Calculated properties

| formula | symmetry | system | theory | remark | result | expt. |
|---|---|---|---|---|---|---|
| NaLiAgSb | F-43m | - | DFT (LDA) | without LO-TO splitting | highest optical phonon frequency at Γ 278 cm-1 | - |
| BeZn3SeTeS2 | Pmm2 | - | DFT-HSE06 | - | lowest zone-center optical phonon frequency (negative if imaginary) 61.08 cm-1 | - |
| CoBiS | Pmn2₁, orthorhombic | +0.75% (010) biaxial strain | r²SCAN+SOC | - | DOS within ~0.2 eV of EF 0.280 states/eV per atom; elastic strain energy 1.174 meV/atom; mean in-plane normal stress in the tension-positive convention 1.383 GPa | - |
| half-Heusler YPtSb | - | -1.5% uniaxial deformation along [111] | DFT-HSE06 | - | theoretical band gap 0.75 eV | unstrained YPtSb (F-43m): band gap 0.16 eV (high-temperature resistivity) |
| CsPdI₃ | C2/m, monoclinic | - | DD-r²SCANH | - | theoretical band gap 3.07 eV | - |
| MgNbGa₂ | P4/mmm, tetragonal | - | LAK | - | DOS within ~0.2 eV of EF 0.438 states/eV per atom; mean carrier speed at the Fermi energy 6.117 10⁵ m/s | - |
| V₆Zn₂C | I4/mmm, tetragonal | - | PET-OMat-S (machine-learned potential) | - | compression modulus 176 GPa | - |
| α-ThSi2-type LaGe2 | I41/amd | +1.5% uniaxial strain along [001] | DFT-r2SCAN | - | cell volume per atom 24.2 Å³ per atom | - |
| h-ScN | P63/mmc | - | PET-OMAD-S (machine-learned potential) | - | cell volume per atom 13.1 Å³ per atom | ScN (Fm-3m): volume 10.94 Å³/atom (diffraction) |
| AgAu₃C₄N₄S₄ | Pm, monoclinic | - | DFT-PBEsol | - | largest normal-mode wavenumber at the simulation cell's Brillouin-zone center 2152 cm-1 | - |
| ZnGa3 | P-6m2 | on the lattice of ZnAl3 | BEEF-vdW | - | ab-plane ρ × λ 5.230 10⁻¹⁶ Ω m²; out-of-plane (c-axis) ρλ product 7.092 10⁻¹⁶ Ω m² | - |
| Hf₂ZrSnSe₂S₆ | Cm, monoclinic | - | r²SCAN+rVV10 | - | average bond length from Se to its 3 closest atoms 2.687 Å; average bond length from S to its 3 closest atoms 2.563 Å | - |